LaYAl2O6 (space group R32); PBE; theoretical smallest direct gap 4.534 eV
h-tungsten trioxide (space group P6/mmm, no. 191); GW (G₀W₀@PBE); theoretical smallest direct gap 1.842 eV [observed: WO3 (P21/c): smallest direct gap = 3.5 eV (direct optical gap, photoelectrochemical)]
HfSeS (space group P-3m1), +1.5% biaxial strain in the (0001) plane; PBEsol0; theoretical smallest direct gap 2.466 eV
SnGe₃S₂Se₂ (space group Pm, no. 6); r2SCAN; theoretical smallest direct gap 1.288 eV
In₃ScBi₂N₆ (space group C2, no. 5), on the lattice of Y2ScIn3N6; rSCAN; theoretical smallest direct gap 0.734 eV
fluorite cadmium fluoride (space group Fm3̄m, no. 225); GW (G₀W₀@PBE); theoretical smallest direct gap 5.952 eV [observed: smallest direct gap = 8.4 eV]
Cs2AgAlF6 (space group Fm-3m); GW (G₀W₀@PBE); theoretical smallest direct gap 6.852 eV
cubic SrHfO3 (space group Pm-3m); GW (G₀W₀@PBEsol); theoretical smallest direct gap 5.831 eV [observed: SrHfO3 (Pnma): band gap = 6.1 eV (film, spectroscopic ellipsometry)]
LuYTa2O8 (space group C2), on the lattice of LaYTa2O8; PBE; theoretical smallest direct gap 4.225 eV
SnZrPb₂O₆ (space group R3m, no. 160); HSE06@PBE; theoretical smallest direct gap 4.527 eV
tin dioxide (space group P4₂/nmc, no. 137); BLYP; theoretical smallest direct gap 0.212 eV [observed: SnO2 (P42/mnm): band gap = 3.7 eV (n-type)]
Al₂ScInN₄ (space group P3m1, no. 156), at 6 GPa; HSE06; theoretical smallest direct gap 2.782 eV
Ge₂SiN₄ (space group Cc, no. 9); PBE; theoretical smallest direct gap 2.859 eV
Al4Te2SeS (space group P3m1); PBE0; theoretical smallest direct gap 2.807 eV
BiSbSeTe2 (space group R3m), +2.4% uniaxial strain along [0001], other dimensions held; GLLB-SC; theoretical smallest direct gap 0.327 eV
TaSrSbO₆ (space group F4̄3m, no. 216); LAK; theoretical smallest direct gap 3.860 eV
SnSi₆C₇ (space group R3m, no. 160); PBE; theoretical smallest direct gap 2.409 eV
beta-lead fluoride, -1.5% biaxial strain in the (111) plane; HSE06@PBE; theoretical smallest direct gap 5.812 eV [observed: unstrained PbF2 (CaF2 type, Fm-3m): band gap = 5.0 eV (approximate)]
AlScGa₂O₆ (space group P1, no. 1), +0.5% biaxial strain in the (100) plane; PBE0+D3(BJ)-ATM; theoretical smallest direct gap 5.786 eV
ordered Zn₀.₅Cd₀.₅Te (space group R3m, no. 160); HSE06@PBE; theoretical smallest direct gap 1.537 eV
marcasite iron disulfide; GW (G₀W₀@PBE) (remark: doubtful: differences from other cells or methods may come from unequal k-meshes, smearings or other settings); theoretical smallest direct gap 1.024 eV
ordered Hf₀.₅Zr₀.₅O₂ (space group I4̄m2, no. 119); HSE06@PBE; theoretical smallest direct gap 6.209 eV
Ta₂ScLuSe₈ (space group Cm, no. 8); HSE06; theoretical smallest direct gap 1.306 eV
AlGa₂In₃P₆ (space group Cm, no. 8); HSE06@PBE; theoretical smallest direct gap 1.975 eV
Si₂GeO₆ (space group C2, no. 5); HSE06@PBE; theoretical smallest direct gap 6.867 eV
TiSn₂Pb₃O₉ (space group Pm, no. 6); AM05; theoretical smallest direct gap 1.792 eV
YTlS₂ (space group R3̄m, no. 166); HSE06; theoretical smallest direct gap 3.288 eV
Au₈O₃S (space group P4̄2m, no. 111), -0.8% biaxial strain in the (001) plane; LDA; theoretical smallest direct gap 0.350 eV
ordered Al₀.₈Ga₀.₂N (space group R3̄m, no. 166); PBE; theoretical smallest direct gap 4.128 eV
Ta3SbO10 (space group Pm); BLYP; theoretical smallest direct gap 1.639 eV
silica (space group Ama2, no. 40), +1% biaxial strain in the (100) plane; HSE06@PBE; theoretical smallest direct gap 7.440 eV [observed: unstrained SiO2 (P42/mnm): optical gap = 8.75 eV (single crystal, 290 K, optical absorption threshold)]
CsSrBr3 (space group Pnma); HSE06; theoretical smallest direct gap 5.952 eV